Computed values

| Compound | Symmetry | System | Method | Remark | Cell volume per atom [Å³ per atom] | measured |
|---|---|---|---|---|---|---|
| cubic BaFeO₃ | - | - | HSE06 | - | 12.2 | BaFeO3 (R3m): volume 13.08 Å³/atom (293 K, diffraction) |
| Ba1 Ga2 Mg4 Sn1 | P4/mmm | - | PBEsol | - | 25.2 | - |
| Cu2 Pt3 W1 | P4/mmm | - | r²SCAN+SOC | - | 14.1 | - |
| C5 Si2 Sn1 | Amm2 | - | MACE-MPA-0 (machine-learned potential) | - | 13.5 | - |
| Br6 Na1 Rb2 Rh1 | P-3m1 | - | PET-MAD-S 1.6 (machine-learned potential) | - | 32.8 | - |
| Al2 As1 Sb1 | P3m1 | at 2 GPa | PET-OMAD-S (machine-learned potential) | - | 25.1 | - |
| Pb4 S3 Se3 Zn2 | C2/m | - | HSE06 | - | 26.7 | - |
| C1 Si6 Sn1 | Pmm2 | - | HSE06 | - | 18.4 | - |
| Se2 Te1 | C2/m | -4.5% biaxial strain in the (100) plane | r²SCAN+D3(BJ) | - | 29.8 | - |
| Ge2 Si2 Ti3 W1 | Pmmm | - | PBEsol | - | 14.8 | - |
| rhombohedral GeTe | - | - | B1WC | - | 26.1 | GeTe (Fm-3m): volume 27.27 Å³/atom (diffraction) |
| V3Ag | Pm-3n | - | HSE06 | doubtful | 14.2 | - |
| Li3Ag | Cmmm | - | r²SCAN+D3(BJ) | - | 16.1 | - |
| Ni1 Rh5 | P4/mmm | -1% uniaxial strain along [001] | PBEsol | - | 13.0 | - |
| Ga4NP2As | Pm | - | r²SCAN+rVV10 | - | 18.1 | - |
| Al1 As2 La1 Ni2 | P-3m1 | - | LDA | - | 16.0 | - |
| Al2 Ba1 Se4 | I4/m | - | r²SCAN | - | 28.8 | - |
| YCrF6 | R-3 | - | r²SCAN+rVV10 | - | 16.8 | - |
| Bi1 Rb3 Se4 | I-43m | - | r²SCAN | - | 36.6 | - |
| Ac1 Rb2 S4 Y1 | P2/m | - | r²SCAN | - | 30.3 | - |
| Mg2 S3 Se1 Zn2 | P3m1 | +2% uniaxial strain along [11-20] | PBEsol | - | 21.8 | - |
| Cu2 Pt3 | P-3m1 | - | EAM (force field) | - | 13.9 | - |
| Cd1 Pd1 | Pm-3m | - | optB88-vdW | - | 17.7 | Cd1 Pd1 (P4/mmm): volume 16.64 Å³/atom (diffraction) |
| V2NiSi | P4/mmm | - | HSE06 | - | 11.9 | - |
| Ge2 In1 Te3 | P-3m1 | - | r²SCAN | - | 27.7 | - |
| In2 Rh1 | Cmc2₁ | - | PBEsol | - | 21.7 | - |
| As4 Cu1 Ta2 | P-4m2 | - | PBEsol | - | 17.0 | - |
| Ra2LaMoO6 | Fm-3m | - | r²SCAN-L | - | 16.5 | - |
| Pb2GeSn | Pmm2 | at 4.5 GPa | r²SCAN+rVV10+SOC | - | 31.5 | - |
| Li2GeSSe2 | Cmc21 | - | PBEsol | - | 22.3 | - |
| PdGeSi | I4mm | - | r²SCAN | - | 15.8 | - |
| Ir1 Ni1 Pt1 Ta1 | I-4m2 | - | BEEF-vdW | - | 14.8 | - |